Computed values

## LaBiZrS5 (space group P2_1/c, #14), non-spin-polarized
r²SCAN+rVV10 results
volume: 22.2 Å³/atom

## YC3N5 (space group P-1, #2)
the learned potential PET-MAD, at its own relaxed structure and not DFT's results
volume in a learned potential, at its own relaxed structure: 10.15 Å³ per atom
formation energy in a learned potential, at its own relaxed structures: -0.500 eV per atom
energy above rivals in a learned potential, at its own relaxed structures: 82 meV per atom

## NbOF (space group P4/mmm, #123)
r²SCAN results
energy of formation: -2.76 eV/atom

## BaCr2As2 (space group I4/mmm, #139)
r²SCAN results
net moment: 0.00 μB/atom

## NaPd2Pb (space group Fm-3m), (110) surface
r²SCAN+rVV10 results
surface energy: 0.72 J/m2

## Ti3Mn6Al2Si2 (space group R-3m)
GGA-PBEsol results
bulk modulus: 204 GPa

## Zr2TiN (space group Immm, #71)
r²SCAN results
bulk modulus: 148 GPa

## LaCrC2 (space group P6_3/mmc, #194)
r²SCAN results
density: 6.63 g/cm³
energy above competing phases: 183 meV/atom
cohesive energy: 5.74 eV/atom
states at Fermi level: 0.46 per eV per atom

## Ba2CrMn3P4 (space group P4_2/mcm, #132)
r²SCAN results
remark: the magnetic order is undecided
net moment: 0.00 μB/atom

## WPt3 (space group I4/mmm, #139)
r²SCAN results
density: 21.02 g/cm³
energy above competing phases: 54 meV/atom
cohesive energy: 6.50 eV/atom
states at Fermi level: 0.67 per eV per atom

## Mn2Zn3Sb4 (space group P-3m1, #164)
r²SCAN+rVV10 results
net moment: 0.92 μB/atom

## Be4SiN4 (space group P2/m, #10)
r²SCAN results
shear modulus: 158 GPa
Young's modulus: 387 GPa

## VCuSi (space group P2_1/c, #14)
r²SCAN results
remark: the magnetic order is undecided
net moment: 0.04 μB/atom

## Hf2Zr2Mn3 (space group P6/mmm, #191)
r²SCAN results
shear modulus: 53 GPa
Young's modulus: 133 GPa

## GaCrMoTe4 (space group R3m, #160)
r²SCAN+rVV10 results
remark: the magnetic order is undecided
largest atomic moment: 3.43 μB
magnetisation: 0.19 T
size of the spin polarisation at Fermi level: 85 %
lead of parallel spins over the best other order: -6 meV per magnetic atom

## SbAs (space group P2/m, #10)
r²SCAN+rVV10 results
calculated band gap: 0.00 eV
observed: SbAs (R3m): band gap 0 eV (metallic, no gap)